Calculated properties

cesium silver antimony bromide double perovskite by r2SCAN -> ρ 4.569 g/cm3, ⟨d_NN⟩ 3.037 angstrom, lattice parameter a 11.23 angstrom, avg. NN distance at the Br site (2 neighbors) 2.808 angstrom [measured: a = 11.158 Å (single crystal, single-crystal X-ray diffraction)]
orthorhombic ordered AlP0.75Sb0.25 (space group No. 38) by PET-MAD-S 1.6+D3(BJ) (machine-learned potential) -> formation energy per atom -0.52 eV atom⁻¹
orthorhombic ordered Sn0.4Si0.1Ge0.5 (space group No. 44), +3% (001) biaxial strain, out-of-plane dimension fixed by LDA -> DOS within ~0.2 eV of E_F 0.070 states/eV per atom, E_strain 18.62 meV per atom, direction-averaged in-plane stress σ_ip (positive for tension) 3.582 GPa
MgPbF6 (space group P4/mmm), at 3 GPa by r2SCAN -> lattice parameter a 4.121 angstrom, c 7.984 angstrom, ρ 4.231 g/cm3, ⟨d_NN⟩ 2.025 angstrom, shortest Pb–neighbor distance in the first coordination shell 2.009 angstrom, first-shell Pb bond distance (max.) 2.061 angstrom
CrNbO4 (space group I-4m2) by PBEsol -> DOS within ~0.2 eV of E_F 0.142 states/eV per atom, degree of spin polarisation around E_F 69.78 %, maximum local spin moment 2.316 Bohr magnetons
cubic ordered Sn0.5Ge0.5 (space group No. 216) by PBE -> mean atomic volume 30.0 Å³/atom
tetragonal Pt2Ti2SiGe (space group No. 115) by PBEsol (remark: doubtful) -> electron band mass 0.54 mₑ
orthorhombic Ge2SiN4 (space group No. 74) by HSE06 -> calculated bandgap 3.64 eV
trigonal LaLuO3 (lanthanum lutetium oxide) (space group No. 156), +0.75% uniaxial deformation along [11-20] by PET-OMat-S (machine-learned potential) -> mean atomic volume 14.7 Å³/atom
tetragonal ordered CdS0.5Se0.5 (space group No. 129) by HSE06 -> calculated bandgap 0.57 eV
orthorhombic GeSi5 (space group No. 51), 4.5 GPa by PBE (remark: without LO-TO splitting) -> maximum zone-center phonon frequency (no LO-TO splitting) 518 cm⁻¹
KH2PO3S (space group Cm) by PBE -> mean atomic volume 15.2 Å³/atom [measured: volume 14.40 Å³/atom (293 K, diffraction)]
trigonal MoWS2Se2 (space group No. 164), -0.5% uniaxial deformation along [1-100] by r²SCAN+D3(BJ) -> strain averaged over the two transverse directions 0.092 %
trigonal AlGaIn2N4 (space group No. 156) by PBEsol -> lattice parameter a 3.332 angstrom, c 21.89 angstrom, ρ 6.034 g/cm3, ⟨d_NN⟩ 1.990 angstrom
tetragonal InNaTe2 (space group No. 140) by HSE06@PBE -> calculated min. direct gap 1.483 eV
rhombohedral AlIn2LuO6 (space group No. 146) by PBEsol -> electron band mass 0.28 mₑ
LiCr2InF8 (space group I422), spins alternating (101) planes by revPBE -> maximum local spin moment 3.451 Bohr magnetons
rhombohedral Ga2In5Sb7 (space group No. 160) by PBE -> mean atomic volume 34.7 Å³/atom
orthorhombic Ga4N3As (space group No. 25) by PET-OMAD-S (machine-learned potential) -> formation energy per atom -0.34 eV atom⁻¹
tetragonal Al3AsSb2 (space group No. 119) by PET-OMAD-S (machine-learned potential) -> incompressibility 54 GPa
cubic K (potassium) (space group No. 229) by PBE -> ρ 0.889 g/cm3, ⟨d_NN⟩ 4.562 angstrom, lattice parameter a 5.267 angstrom, avg. NN distance at the K site (8 neighbors) 4.562 angstrom [measured: density 0.856 g/cm³ (bcc, 291 K), a = 5.334 Å (bcc)]
orthorhombic Cd2AgCCl (space group No. 74), Cm ordered phase by HSE06@PBE -> calculated bandgap 2.05 eV
trigonal GaAuSSe (space group No. 156) by PBE+D3(BJ) -> DOS within ~0.2 eV of E_F 0.202 states/eV per atom, mean magnitude of the group velocity on the Fermi surface 3.180 10⁵ m/s
tetragonal AgInO (space group No. 123) by PBE -> DOS within ~0.2 eV of E_F 0.168 states/eV per atom, mean magnitude of the group velocity on the Fermi surface 6.945 10⁵ m/s
hexagonal GaInSSe (space group No. 187), 6 GPa by r²SCAN0 -> calculated min. direct gap 2.786 eV
zinc-blende GaSb (space group F-43m) by optB88-vdW -> G_Hill 27.79 GPa, isotropic Young's modulus in the Voigt–Reuss–Hill (VRH) scheme 68.58 GPa, single-crystal elastic constant C11 69.27 GPa, single-crystal elastic constant C12 29.75 GPa, single-crystal elastic constant C44 34.93 GPa, Poisson's ratio ν_H in the Hill approximation 0.234 [measured: shear modulus 34.2 GPa (isotropic average of measured elastic constants), Young's modulus 76 GPa (sphalerite), C11 88.5 GPa (ZnS type, single crystal, adiabatic), C12 40.3 GPa (cubic), C44 43.3 GPa (cubic, 298 K), Poisson's ratio 0.248 (isotropic average of measured elastic constants)]
Ga3Al2N5 (space group I-4m2) by PBE -> m_h* (harmonic average over directions) 0.523 mₑ
orthorhombic Sn3Co2Fe (space group No. 65), -1% uniaxial deformation along [100] by PBEsol -> DOS within ~0.2 eV of E_F 1.037 states/eV per atom, degree of spin polarisation around E_F -61.49 %, maximum local spin moment 1.384 Bohr magnetons, E_strain 1.007 meV per atom, σ (uniaxial, tension positive) -1.911 GPa
Ta5NbN6 (space group Cm) by PBE -> calculated bandgap 0.00 eV
rhombohedral GaBiO3 (space group No. 161) by WC -> electron band mass 0.60 mₑ
HfAgGa2 (space group P4/mmm), -3% biaxial strain in the (001) plane by SevenNet-0 (machine-learned potential) -> mean atomic volume 17.3 Å³/atom
rhombohedral FePd (iron palladium) (space group No. 166) by SevenNet-0 (machine-learned potential) -> incompressibility 109 GPa